Calculated properties

Q: What does MACE-MPA-0 (machine-learned potential) give for tetragonal Sn$_{2}$LaKO$_{6}$ (P4/mmm) (under an applied pressure of 7.5 GPa)?
A: The volume is 13.2 Å³/atom.

Task: estimate the r2SCAN meta-GGA result for FeB-type TiSi (Pnma).
Answer: volume 14.7 Å³/atom

Task: estimate the PET-OMAD-S (machine-learned potential) result for monoclinic Zr$_{2}$Hf$_{5}$N$_{7}$ (C2/m) (biaxial ε$_{∥}$ = +1%, (010) plane).
Answer: volume 11.6 Å³/atom

Q: What does DFT (PBE) give for A15 V3Ga (Pm-3n) (+1% biaxial strain in the (001) plane) (remark: doubtful)?
A: The net moment is 0.00 μB/atom.

Q: What does DFT (PBEsol) give for Ba2ZnO3 (C2/c)?
A: The volume is 17.0 Å³/atom.
Experimentally, Ba2ZnO3 (C2/c) has a volume of 17.36 Å³/atom (diffraction).

Task: estimate the r2SCAN+D3(BJ) result for trigonal ordered Mg$_{0.5}$Zn$_{0.5}$O (P3m1) (remark: doubtful: it includes the strain energy of another functional's geometry).
Answer: energy relative to the R3m structure -17.38 meV/atom

Q: What does DFT (PBE) give for rock-salt TiN (Fm-3m) (at 10 GPa)?
A: The density of states within about 0.2 eV of the Fermi level is 0.407 states/eV per atom and the mean Fermi velocity is 7.245 10⁵ m/s.

Q: What does DFT (PBEsol) give for orthorhombic ordered Ta$_{0.5}$Nb$_{0.5}$C (Pmm2)?
A: The density of states within about 0.2 eV of the Fermi level is 0.805 states/eV per atom, the mean Fermi velocity is 3.512 10⁵ m/s, the shear modulus (Hill average) is 125.2 GPa, the Young's modulus (Hill average) is 329.6 GPa, the Poisson's ratio (Hill average) is 0.316 and the longitudinal speed of sound in a polycrystal is 6.535 km/s.

Task: estimate the DFT (PBE) result for Ti4Co7Ge6 (Im-3m) (at 1.5 GPa).
Answer: volume 13.1 Å³/atom

Q: What does DFT (PBEsol) give for GeSnSi4N8 (P1) (-2.4% uniaxial strain along [100]) (remark: doubtful)?
A: The hole mass (harmonic mean over directions) is 1.191 m_e.

Task: estimate the DFT (PBEsol) result for cubic TiCa$_{2}$SiO$_{6}$ (Fm-3m) (biaxial ε$_{∥}$ = +1.5%, (001) plane).
Answer: energy relative to the unstrained cell 5.555 meV/atom and mean in-plane stress, positive in tension 5.740 GPa

Q: What does optB88-vdW give for monoclinic Ge$_{4}$SSe$_{2}$Te (Pm)?
A: The energy of formation is -0.28 eV/atom.

Q: What does DFT-LDA give for monoclinic Ga$_{3}$InCu$_{4}$O$_{8}$ (C2/m) (biaxial ε$_{∥}$ = +1.6%, (001) plane)?
A: The longest distance from Cu to its first shell of neighbours is 1.832 Å and the strain normal to the (001) plane is -1.736 %.

Task: estimate the GW (G0W0 from PBEsol) result for YScSi2O7 (C2) (+1% biaxial strain in the (010) plane).
Answer: calculated smallest direct gap 7.380 eV

Task: estimate the DFT (PBEsol) result for cubic TaAgO$_{3}$ (Pm-3m).
Answer: mean electron mass 0.32 m_e

Task: estimate the EAM (force field) result for cubic AlAgCu$_{2}$ (Fm-3m).
Answer: elastic constant C11 86.25 GPa, elastic constant C12 110.1 GPa and elastic constant C44 49.46 GPa

Task: estimate the DFT (PBE) result for rhombohedral GaIn$_{4}$P$_{2}$Sb$_{3}$ (R3m) (+2.4% [0001] uniaxial strain, lateral dimensions fixed).
Answer: calculated band gap 0.00 eV

Task: estimate the CHGNet 0.3.0 (machine-learned potential) result for monoclinic Cu$_{5}$Ni$_{2}$ (C2/m) (biaxially strained by +3.6% in the (001) plane, cell otherwise fixed).
Answer: energy relative to the unstrained cell 26.98 meV/atom and mean in-plane stress, positive in tension 9.310 GPa

Task: estimate the DFT (PBE) result for rhombohedral RhLiF$_{6}$ (R-3).
Answer: net moment 0.25 μB/atom

Task: estimate the r2SCAN meta-GGA result for hexagonal Ta$_{2}$SrBa$_{3}$O$_{9}$ (P6$_{3}$/mmc).
Answer: volume 16.7 Å³/atom
In the lab, it shows a volume of 16.34 Å³/atom (diffraction).

Task: estimate the optB88-vdW result for WSnS4 (P-6m2).
Answer: lowest optical phonon at the zone centre (negative if imaginary) -25.59 cm⁻¹

Q: What does DFT (PBE) give for orthorhombic Zn$_{3}$CaO$_{4}$ (Amm2)?
A: The calculated smallest direct gap is 1.170 eV.

Q: What does DFT (PBE) give for orthorhombic TaNbTi$_{2}$Si$_{4}$ (Pmmm) (biaxial ε$_{∥}$ = +0.8%, (010) plane)?
A: The longest distance from Si to its first shell of neighbours is 2.983 Å and the strain normal to the (010) plane is -0.698 %.

Q: What does PET-OMat-S (machine-learned potential) give for orthorhombic Sn$_{2}$Mn$_{5}$Ti (Amm2) (remark: without LO-TO splitting)?
A: The top optical phonon is 283 cm-1.

Task: estimate the MACE-MPA-0 (machine-learned potential) result for rhombohedral BiNaH$_{6}$ (R-3) (biaxial ε$_{∥}$ = +0.75%, (0001) plane).
Answer: energy relative to the unstrained cell 0.080 meV/atom and mean in-plane stress, positive in tension 0.120 GPa

Q: What does DFT (PBEsol) give for hexagonal Ni$_{3}$Pd$_{3}$GeSi$_{2}$ (P-6)?
A: The lattice constant a is 6.147 Å, the lattice constant c is 3.465 Å, the density is 9.142 g/cm³, the mean distance to the nearest neighbour is 2.367 Å, the shortest distance from Ni to its first shell of neighbours is 2.317 Å and the longest distance from Ni to its first shell of neighbours is 2.348 Å.

Q: What does DFT (PBE) give for γ-FeTiH$_{2}$ (Cmmm) (relaxed from Cmmm)?
A: The volume is 7.5 Å³/atom.
Experimentally, FeTiH2 (P2/m) has a volume of 7.78 Å³/atom (diffraction).

Task: estimate the DFT (PBE) result for a sheet of Bi3SbS6.
Answer: energy of formation -0.31 eV/atom

Task: estimate the PET-OMAD-S (machine-learned potential) result for tetragonal ordered GaP$_{0.75}$As$_{0.25}$ (I-42m).
Answer: volume 20.7 Å³/atom

Task: estimate the DFT (PBE) result for Ge7Si (P3m1).
Answer: bulk modulus 61 GPa

Q: What does GFN1-xTB (tight binding) give for orthorhombic SnSi$_{5}$Ge$_{6}$ (Pmm2) (ε_[010] = +0.75%, uniaxial)?
A: The energy relative to the unstrained cell is 0.426 meV/atom and the uniaxial stress, positive in tension is 0.737 GPa.

Task: estimate the PBEsol0 result for In3GaPSb2As (Pmm2) (-3% uniaxial strain along [001]).
Answer: calculated band gap 0.92 eV